lithium calcium phosphate (P6_1, No. 169) by r2SCAN -> average volume per atom 12 Å³ per atom [experiment: LiCaPO4 (P31c): volume 11.63 Å³/atom (diffraction)]
rock-salt CaTe (Fm-3m) by r2SCAN+rVV10 -> average volume per atom 32 Å³ per atom [experiment: volume 31.93 Å³/atom (diffraction)]
PtTi (P4/nmm, No. 129), non-spin-polarized by r2SCAN -> average volume per atom 16 Å³ per atom [experiment: PtTi (Pm-3m): volume 16.26 Å³/atom (diffraction)]
Mn2CuO6 (Pnnm, No. 58) by r2SCAN+U -> average volume per atom 9 Å³ per atom
GST124 (R3m, No. 160) by r2SCAN+D4 -> average volume per atom 32 Å³ per atom
calcite-type scandium borate by r2SCAN -> average volume per atom 10 Å³ per atom [experiment: volume 9.93 Å³/atom (diffraction)]
ScNa2KI6 (R3, No. 146) by r2SCAN+rVV10 -> average volume per atom 39 Å³ per atom
CuGd3O6 (R-3, No. 148) by r2SCAN+U -> average volume per atom 14 Å³ per atom
LaAsS3 (Pna2_1, No. 33) by r2SCAN -> average volume per atom 24 Å³ per atom
Nb3S2 (I4/mmm, No. 139) by r2SCAN+rVV10 -> average volume per atom 17 Å³ per atom
Mg4SrGe3 (P4/mmm, No. 123) by r2SCAN -> average volume per atom 23 Å³ per atom
GdFeSb3 (Pbcm) by r2SCAN -> average volume per atom 24 Å³ per atom [experiment: volume 23.07 Å³/atom (298 K, diffraction)]
Ca2Al2O5 (Ima2) by r2SCAN+rVV10 -> average volume per atom 11 Å³ per atom
β-tin(II) telluride by PBEsol -> average volume per atom 31 Å³ per atom [experiment: volume 31.11 Å³/atom (diffraction)]
RuSe2 (Pa-3) by r2SCANh -> average volume per atom 18 Å³ per atom [experiment: volume 17.42 Å³/atom (diffraction)]
orthorhombic holmium orthoferrite by r2SCAN+U -> average volume per atom 11 Å³ per atom [experiment: volume 11.22 Å³/atom (diffraction)]
SnCu2Se2S (Cmc2_1, No. 36) by r2SCAN -> average volume per atom 22 Å³ per atom
Al3IrTi2 (P6_3/mmc, No. 194) by r2SCAN -> average volume per atom 15 Å³ per atom
GaY3Te2 (C2/m, No. 12) by r2SCAN -> average volume per atom 29 Å³ per atom
AlScCO (R-3m, No. 166) by r2SCAN+rVV10 -> average volume per atom 12 Å³ per atom [experiment: volume 11.55 Å³/atom (293 K, diffraction)]
BeLu2Si (P2_1/m, No. 11) by r2SCAN -> average volume per atom 20 Å³ per atom
Sr5Cu2O8 (I4/mmm) by r2SCAN -> average volume per atom 14 Å³ per atom
NaZn2InTe4 (I-42m) by r2SCAN+rVV10 -> average volume per atom 32 Å³ per atom
Al2Ca4Si2O11 (C2, No. 5) by r2SCAN -> average volume per atom 11 Å³ per atom
FeTa2O6 (P42/mnm) by r2SCAN -> average volume per atom 12 Å³ per atom [experiment: volume 11.58 Å³/atom (diffraction)]
nickel(II) sulfate (Cmcm, No. 63) by HSE06 -> average volume per atom 11 Å³ per atom [experiment: volume 10.68 Å³/atom (diffraction)]
Zn4Se3S (R3m, No. 160) by HSE06 -> average volume per atom 22 Å³ per atom
Mg3Ca4H14 (P-62m, No. 189) by r2SCAN -> average volume per atom 11 Å³ per atom
CoC6H2O4N2·4H2O (P-1, No. 2) by r2SCAN+rVV10 -> average volume per atom 9 Å³ per atom
Mn3OF5 (C2/m) by r2SCAN+U -> average volume per atom 12 Å³ per atom
NiBaGe (Pnma, No. 62) by r2SCAN -> average volume per atom 25 Å³ per atom [experiment: volume 25.03 Å³/atom (293 K, diffraction)]
MnCoGa (P-3m1), no spin by r2SCAN -> average volume per atom 11 Å³ per atom